First-principles data

AlGaN2Y6 (No. 225), +2.25% shear strain between [110] and [001]; GGA-PBEsol; theoretical band gap: 0.00 eV
F6PbPd (No. 148), +1% biaxial strain in the (0001) plane; GW (G0W0 from HSE06); theoretical band gap: 5.30 eV
β-CSi, +1.5% biaxial strain in the (110) plane, other dimensions held; GFN1-xTB (tight binding); theoretical band gap: 1.89 eV; vs lab value: unstrained CSi (3C, F-43m): band gap = 2.3 eV (indirect)
Al9NiTi2 (No. 2); r²SCAN; theoretical band gap: 0.00 eV
CdZn3S3Te (Cm), +3% uniaxial strain along [100]; HSE; theoretical band gap: 1.07 eV
Heusler Ru2SnZr, +1% biaxial strain in the (001) plane; HSE (remark: doubtful); theoretical band gap: 0.35 eV
Ni2GeO4 (Fd-3m); PBEsol+DMFT; theoretical band gap: 4.03 eV
Ga3Al2PSb4 (R3m); GGA-PBEsol; theoretical band gap: 0.00 eV
MgNZr3 (No. 47), -3.6% biaxial strain in the (100) plane, other dimensions held; HSE; theoretical band gap: 0.00 eV
skippenite (Bi2Se2Te), +2.4% shear strain between [1-100] and [11-20]; HSE06+D3(BJ); theoretical band gap: 0.99 eV; vs lab value: unstrained Bi2Se2Te (alloy, R-3m): band gap = 0.25 eV (ARPES at 10-80 K)
Y8Ru2CoNi (P422); HSE03; theoretical band gap: 0.00 eV
LiPZn (No. 216), -3% biaxial strain in the (111) plane; mBJ; theoretical band gap: 1.82 eV; vs lab value: unstrained LiPZn (F-43m): band gap = 2.04 eV (direct)
S4SnZn2 (No. 82); RS-DDH; theoretical band gap: 2.79 eV
alpha-GaN, +2% biaxial strain in the (10-10) plane, other dimensions held; HSE; theoretical band gap: 2.80 eV; vs lab value: unstrained GaN (hexagonal, P63mc): band gap = 3.36 eV (300 K)
Al2Ru (No. 70), -3% biaxial strain in the (001) plane; r²SCAN; theoretical band gap: 0.00 eV; vs lab value: unstrained Al2Ru (Fddd): band gap = 0.3 eV (polycrystal, 95% dense, Arrhenius fit of resistivity above 500 K)
La2Li3Ru (No. 166), on the lattice of La2RuZn3; SCAN+rVV10; theoretical band gap: 0.00 eV